Calculated properties

TaFe2 (space group Fd-3m, cubic) | r2SCAN | C44: 120.8 GPa | largest local magnetic moment (spin contribution): 2.392 Bohr magnetons | νH: 0.282 | longitudinal wave speed cL in a polycrystal: 5.270 km s⁻¹ | polycrystalline transverse sound velocity: 2.905 km s⁻¹ | elastic-constant Debye temperature TD: 405.6 K
CaV2O6 (space group P-31m, trigonal) | MACE-MPA-0 (machine-learned potential) | volume: 12.5 Å3/atom
Ga2Al3PAs4 (space group Imm2, orthorhombic), constrained to the In2Al3PAs4 lattice | HSE06 | calculated energy band gap: 1.63 eV
K2NiF4-type Ca2GeO4, +1.5% [110] uniaxial strain | LC-ωPBE | calculated smallest valence-to-conduction band gap at the same k-point: 11.18 eV
LiICl2 (space group P63/mmc), at 0.5 GPa | HSE06 | energy at which optical absorption first reaches 10 per micrometre: 4.369 eV | 589 nm reflectivity: 11.41 % | 589 nm refractive index: 2.020 | absorption index k at 589 nm: 0.001 | 193 nm refractive index: 0.777 | absorption index k at 193 nm: 0.951
Mg2Cu3ZnO6 (space group Pm, monoclinic) | LDA (remark: doubtful: it includes the strain energy of another functional's geometry) | ΔHf: -1.79 eV/atom
CsGeO6I (space group P312, trigonal) | HSE06 | calculated smallest valence-to-conduction band gap at the same k-point: 4.850 eV | directional harmonic mean hole mass ⟨1/mh*⟩⁻¹: 2.297 mₑ
Sc2In2Al3Sb7 (space group Cm) | HSE06 | calculated energy band gap: 0.00 eV
Hg2SSe (space group I41/amd) | HSE06 | calculated energy band gap: 0.00 eV
Sn2Cd2Se3Te (space group C2/m, monoclinic) | PET-MAD-S 1.6+D3(BJ) (machine-learned potential) | bulk modulus K: 55 GPa
HfReS2Se2 (space group P-3m1, trigonal) | r2SCAN+rVV10 (remark: doubtful) | C44: 13.31 GPa | νH: -0.068
LiFe2B2 (space group I4/mmm) | r2SCAN | ΔHf: -0.01 eV/atom
PbZrO3 (space group R-3c), +4.5% shear strain between [1-100] and [0001] | r2SCAN | directional harmonic mean hole mass ⟨1/mh*⟩⁻¹: 0.800 mₑ | median ħω of optical transitions: 6.588 eV | strain energy: 3.864 meV/atom | shear component of the stress tensor: 2.610 GPa
MnFe8Pt3Pd4 (space group P4mm, tetragonal) | HSE12s | N(E) within ~0.4 eV of EF: 0.305 states/eV per atom | degree of spin polarisation around EF: -35.90 % | largest local magnetic moment (spin contribution): 4.216 Bohr magnetons
NaHoO2 (space group R-3m, rhombohedral) | HSEsol | largest local magnetic moment (spin contribution): 3.954 Bohr magnetons
Mo3Pt3Co2 (space group Pmm2, orthorhombic) | PBEsol | ρ_calc: 14.69 g/cm3 | average nearest-neighbor distance ⟨dNN⟩: 2.609 Å | unit-cell edge length a: 2.690 Å | b: 4.432 Å | length of lattice vector c: 9.398 Å | mean distance between the platinum site and the 12 closest atoms: 2.718 Å
Sc2MoO6 (space group I-42m, tetragonal) | WC | bulk modulus K: 161 GPa
MgIn2Se2Te2 (space group C2, monoclinic) | r2SCAN | volume: 32.6 Å3/atom
HfTi2O6 (space group C2/m, monoclinic) | r2SCAN | calculated energy band gap: 3.44 eV
ordered GaTe0.5S0.5 (space group P-3m1, trigonal), ordered, space group P-3m1, 17% unlike pairs | HSE06+D3 | ΔE relative to the P-3m1 ordered structure (0% unlike pairs): -0.232 meV/atom
ordered BiSe1.75S0.25 (space group Cm, monoclinic) | r2SCAN+D3(BJ) (remark: doubtful) | CBM effective mass: 0.24 mₑ
Bi2GeO5 (space group Cmc21, orthorhombic), -2.4% [010] uniaxial strain | r2SCAN | volume: 14.5 Å3/atom; vs experiment: unstrained Bi2GeO5 (Cmc21): volume = 14.46 Å³/atom (diffraction)
Ti3CoPd2Ge3 (space group Amm2), +1% biaxial strain in the (001) plane, other dimensions held | r2SCAN | N(E) within ~0.2 eV of EF: 0.758 states/eV per atom | strain energy: 3.213 meV/atom | mean in-plane stress σ∥ (positive = tensile): 3.591 GPa
ZnAl5 (space group Cmmm, orthorhombic), constrained to the ZnGa5 lattice | HSE06 | calculated energy band gap: 0.00 eV